Simulation summary

Zn2Te3O8 [C2/c] | DFT (r2SCAN) | volume: 15 Å³ per atom; vs observed: volume = 14.82 Å³/atom (diffraction)
Au12HgSn6 [R-3] | r2SCAN+rVV10 | volume: 22 Å³ per atom
sulvanite-type Cu3NbS4 | hybrid DFT (HSE06) | volume: 22 Å³ per atom; vs observed: volume = 20.80 Å³/atom (294 K, diffraction)
In2TeO6 [No. 150] | r2SCANh | volume: 12 Å³ per atom